First-principles data

| Formula | Symmetry | Case | Theory | Remark | Result | measured |
|---|---|---|---|---|---|---|
| orthorhombic GdTiO3 | - | - | r2SCAN+rVV10 | - | net magnetization 1.2 μ_B/atom | saturation moment per atom = 1.2 μB (single crystal, magnetometry) |
| Zr3Ru(001) surface | P4/mmm, no. 123 | - | DFT-r2SCAN | - | γ_surf 1.7 J m⁻² | - |
| HoInO3 | P63cm | - | DFT-HSE06 | 4f levels left out | theoretical smallest valence-to-conduction band separation at the same k-point 3.79 eV; theoretical Eg^SOC 3.53 eV | - |
| LaRhSe3 | Pnma, no. 62 | - | strained cells' stresses (r2SCAN+rVV10) | - | longitudinal modulus CL as entered in AMSET 146 GPa | - |
| BaAl2Se4 | Cccm, no. 66 | - | r2SCAN+rVV10 | - | net magnetization 0.0 μ_B/atom | - |
| ZnV2O4(310) surface | Fd-3m, no. 227 | - | DFT-r2SCAN | - | γ_surf 1.7 J m⁻² | - |
| BaCu3O4 | Cmmm, no. 65 | - | DFT-r2SCAN | - | net magnetization 0.0 μ_B/atom | - |
| GeSi7 | P-43m, no. 215 | temperature: 300 | DFT-PBEsol | - | c-axis lattice thermal conductivity at 300 K (BTE, PBEsol) 54.00 W/m·K | - |
| Fe3CoAl4 | I4/mmm, no. 139 | - | r2SCAN, for the best-conducting or the mean polarisation | above a zero of ε1 at 0.50 eV that is too damped to count | lowest plasmon resonance energy (max-conductivity or avg. polarization) 19.10 eV | - |
| Ni7Pt | Fm-3m, no. 225 | - | DFT-r2SCAN | - | formation energy from the elements 0.0 eV atom⁻¹ | - |
| Fe8Si | I4/mmm | (211) surface | DFT-r2SCAN | - | γ_surf 2.3 J m⁻² | - |
| ScAl7N8 | Cm | - | the Bethe-Salpeter equation for an X-ray absorption spectrum (on r2SCAN's bands) | at one of N's 6 sites | BSE-calculated cross-section σ at the first peak of the nitrogen K-edge NEXAFS spectrum 1.80 Mb | - |
| RhAuBi4 | P2_1/c, no. 14 | - | r2SCAN+rVV10 | - | energy width of the hyperbolic regime 0.00 eV; CIELAB chroma C*ab 2; L* colour parameter 85; CIELAB a* 0.00; b* 2; smallest principal plasma frequency ħω_p 2.98 eV | - |
| RuGa2 | Fddd, no. 70 | - | r2SCAN+rVV10 | - | volume 14 A^3/atom | - |
| ZnInAsSe | Pmn2_1, no. 31 | donors: 5, acceptors: 5, bias: 0.3 | Kwant, on bands from HSE06 with spin-orbit coupling | - | reverse tunneling current at VR = 0.3 V 5.73 log₁₀ of A/cm²; zero-bias specific tunnel resistance -5.6 log₁₀ of Ω cm²; tunnel diode peak current density JP 4.1 log₁₀ of A/cm² | - |
| La3BiO6 | R-3, no. 148 | - | DFT-r2SCAN | - | formation energy from the elements -3.1 eV atom⁻¹ | - |
| AcNi2Sn2 | Fddd | - | DFT-r2SCAN | - | formation energy from the elements -0.5 eV atom⁻¹ | - |
| Cu11V6O26 | P-1, no. 2 | gap: own, wavelength: 248, period: 100, width: 30, height: 150 | r2SCAN+U, with independent particles | - | refractive index n of the film at 248 nm 2.40; k (film, λ = 248 nm) 1.14 | - |
| B2 MnZn(210) surface | - | - | DFT-r2SCAN | - | γ_surf 1.6 J m⁻² | - |
| MgIn2N2 | R-3m, no. 166 | - | Boltzmann equation in r2SCAN | - | ratio of coherence conductivity κc to total lattice thermal conductivity κL at 300 K (BTE with the r2SCAN functional) 1.70 %; lattice thermal conductivity anisotropy ratio κ_max/κ_min at 300 K (BTE, r2SCAN) 1.07; lattice thermal conductivity along the least conductive direction at 300 K (BTE, r2SCAN) 9.24 W/m·K; mean relative spectral width of the phonon modes at 300 K from Boltzmann transport theory at the r²SCAN level 2.78 %; directionally averaged lattice contribution to the thermal conductivity at 300 K (DFT, r2SCAN) 9.66 W/m·K | - |
| δ3-molybdenum mononitride | - | - | r2SCAN, intrinsic part, bands filled at 300 K | - | σSH (r2SCAN, spin ∥ spin current) 123 ħ/e S/cm; spin Hall conductivity (r2SCAN) 62 ħ/e S/cm | - |
| BaCd2O3 | Imm2, no. 44 | bands: hse06, direction: fastest, kelvin: 300, field: 300, length: 50, mass: 0.29, screening: 0.188 | ensemble Monte Carlo (on r2SCAN's valleys corrected by HSE06, with an input set by hand) | with an input chosen by hand | peak drift velocity vp of electrons 1.72 10⁷ cm/s; field strength at which the electron drift velocity rises to 90% of its maximum 310 kV/cm; v_drift (electrons, F = 300 kV/cm) 1.53 10⁷ cm/s; average energy per electron in an electric field of 300 kV/cm 0.173 eV; average electron velocity over the first 50 nm at 300 kV/cm 1.47 10⁷ cm/s; Monte Carlo electron mobility along the field 89 cm2/V·s | - |
| MoZn3 | Pm-3m | - | isotropic Eliashberg theory in r2SCAN | - | superconducting Tc within the isotropic approximation to Eliashberg theory 0.0 K | - |
| manganese aluminate | Imma, no. 74 | - | DFT-r2SCAN | - | maximum local moment m_max 4.09 μ_B; spontaneous magnetization 0.00 T; energy by which FM order is favored over the best competing order -80 meV per magnetic atom | MnAl2O4 (spinel, Fd-3m): ordered moment = 3.3 μB (for Mn, neutron diffraction) |